PBE run on ZnAl2SiN4 (Pm) finished: V/N = 10.7 Å³ per atom
CHGNet 0.3.0 (machine-learned potential) run on CuBiTe2 (R3m), at 4 GPa finished: V/N = 27.7 Å³ per atom
PBEsol run on LaInO₂Se (P2/m, No. 10), at p = 10 GPa finished: V/N = 17.6 Å³ per atom
GFN1-xTB (tight binding) run on ZrTi3O8 (P-4m2), -2.4% biaxial strain in the (001) plane finished: V/N = 10.9 Å³ per atom
r²SCAN run on rock-salt GeC (Fm-3m) finished: V/N = 10.3 Å³ per atom
PBE run on fcc Ir finished: V/N = 14.4 Å³ per atom; vs observed: volume = 14.15 Å³/atom (diffraction)
PET-MAD-S 1.6 (machine-learned potential) run on Cr₂Tl (I4/mmm, No. 139), under biaxial strain of -3% in the (001) plane finished: V/N = 15.4 Å³ per atom
r²SCAN+D4 run on rock-salt CaO, at p = 0.5 GPa finished: V/N = 13.6 Å³ per atom; vs observed: CaO (Fm-3m) at ambient pressure: volume = 13.92 Å³/atom (300 K, diffraction)
PBEsol run on Sn4SSe2Te (Pmm2) finished: V/N = 26.8 Å³ per atom
SevenNet-l3i5 (machine-learned potential) run on Mg3ZnO4 (R-3m), at 9 GPa finished: V/N = 9.3 Å³ per atom
EAM (force field) run on Fe₄Co₃Pd (Cmmm, No. 65) finished: V/N = 11.8 Å³ per atom
PBEsol run on RbLiMgF₄ (P4/mmm, No. 123), at p = 8 GPa finished: V/N = 12.8 Å³ per atom